TiCu2 (Cmcm)
functional: r²SCAN+rVV10
theoretical energy band gap: 0.00 eV

Ni2CuAl (I4/mmm), -1% biaxial strain in the (001) plane
functional: DFT (PBEsol)
theoretical energy band gap: 0.00 eV

ordered Si0.5Ge0.5 (P-6m2, hexagonal)
functional: DD-r²SCANH
theoretical energy band gap: 0.99 eV
observed: Si0.5Ge0.5 (alloy, amorphous): optical gap = 1.45 eV (film, hydrogenated a-Si,Ge:H, about 50 at.% Ge, glow discharge, Tauc plot)

AgLiPd2Nb2 (Amm2, orthorhombic), on the lattice of Zr2Pd2LiAg
functional: r2SCAN meta-GGA
theoretical energy band gap: 0.00 eV

PtHfBa2O6 (Fm-3m, cubic)
functional: DD-r²SCANH+SOC
theoretical energy band gap: 3.77 eV

Zr4Hf4SiGe3 (I4mm)
functional: HSE06 hybrid DFT
theoretical energy band gap: 0.00 eV

Pb4NiIr (P4/mmm, tetragonal)
functional: PBEsol+DMFT
theoretical energy band gap: 0.00 eV

Ta3Tl (P4/mmm), at 3 GPa
functional: vdW-DF3-opt1
theoretical energy band gap: 0.00 eV

Al5As3O3 (Pmm2, orthorhombic)
functional: SCAN
theoretical energy band gap: 0.29 eV

Ba2LaNbO6 (C2/m)
functional: HSE06 hybrid DFT
theoretical energy band gap: 4.58 eV

TaNbW6 (Cmmm)
functional: HSE06 hybrid DFT
theoretical energy band gap: 0.00 eV

GaS (R-3m)
functional: HSE06+D3(BJ)
theoretical energy band gap: 2.25 eV
observed: GaS (3-layer polytype, R-3m): band gap = 2.55 eV (film, room-temperature photoluminescence)